RaCa2F6 in Immm was studied in hybrid DFT (HSE06), where its calculated band gap equals 8.22 eV.

AsLiO₇P₂ in #4 was studied in DD-r²SCANH with spin-orbit coupling, where its calculated band gap equals 8.30 eV.

Within hybrid DFT (HSE06), AlBr₂F in #71 is found to have a calculated band gap of 4.82 eV.

Within r²SCAN+rVV10, Cl₁₂LiNa₂Pr₃ in #143 (remark: 4f levels left out) is found to have a calculated band gap of 4.92 eV.

aluminum phosphite in #176 was studied in hybrid DFT (HSE06), where its calculated band gap equals 8.33 eV.

Within HSE06+D3, BrCd₂Cl₄Li in #160 is found to have a calculated band gap of 4.43 eV.

Within HSE06 with spin-orbit coupling, AuPRb₂ in #63 is found to have a calculated band gap of 1.38 eV.

Within hybrid DFT (HSE06), BBe₂CuS₄ in #113 is found to have a calculated band gap of 3.43 eV.

Within hybrid DFT (HSE06), LiSrSb in Pnma is found to have a calculated band gap of 1.19 eV.

Ca₃Hg₂ in #127 was studied in DFT (r2SCAN), where its calculated band gap equals 0.00 eV.

Within G0W0 with spin-orbit coupling, GaPSi₃ in #31 is found to have a calculated band gap of 1.52 eV.

B2 iron rhodium in #221 was studied in DFT-PBEsol, where its calculated band gap equals 0.00 eV.

anatase titanium dioxide in #141 (start: r²SCAN) was studied in GW (G₀W₀@r²SCAN), where its calculated band gap equals 3.68 eV. Experiment gives TiO2 (I41/amd) a band gap of 3.14 eV (anatase, powder, single-beam photoacoustic spectroscopy).

Within r²SCAN+rVV10, Ta₃Te₂ in #129 is found to have a calculated band gap of 0.00 eV.

Within optB86b-vdW, BaRh2P2 in I4/mmm is found to have a calculated band gap of 0.00 eV. As measured, BaRh2P2 (I4/mmm) has a band gap of 0 eV (a metal, no gap).

Ca₅I₁₂Na₂ in #12 was studied in DD-r²SCANH with spin-orbit coupling, where its calculated band gap equals 5.73 eV.

NaCa2Pd2 in Immm was studied in DFT (r2SCAN), where its calculated band gap equals 0.00 eV.

Ba₄Cd₂₁Te₅ in #150 was studied in r²SCAN+rVV10, where its calculated band gap equals 0.00 eV.

Br₄Na₂Pt in #123 was studied in hybrid DFT (HSE06), where its calculated band gap equals 2.35 eV.

Within DD-RSH-CAM with spin-orbit coupling, FrLaO2 in P63/mmc is found to have a calculated band gap of 5.20 eV.

Within hybrid DFT (HSE06), As3PS6 in P1 is found to have a calculated band gap of 2.36 eV.

Within G0W0 with spin-orbit coupling, AgAsSi in #160 is found to have a calculated band gap of 1.29 eV.

Within r²SCAN+rVV10, Ba2Cd in I4/mmm is found to have a calculated band gap of 0.00 eV.

Within DFT (r2SCAN), O₁₀TeTi₂U in #15 is found to have a calculated band gap of 2.23 eV.